Calculated properties

Q: What does PBE give for theta-Al2O3 (+4.5% biaxial strain in the (001) plane)?
A: The volume per atom is 10 Å^3/atom.
Experiment gives unstrained Al2O3 (C2/m) a volume of 9.37 Å³/atom (diffraction).

Task: estimate the PET-OMat-S (machine-learned potential) result for PrKH2 [No. 164] (at 1.5 GPa).
Answer: volume per atom 19 Å^3/atom

Q: What does MACE-MPA-0 (machine-learned potential) give for NiIrGe [No. 38]?
A: The volume per atom is 14 Å^3/atom.

Q: What does PBE+U give for V3CoSrO8 [No. 166]?
A: The volume per atom is 14 Å^3/atom.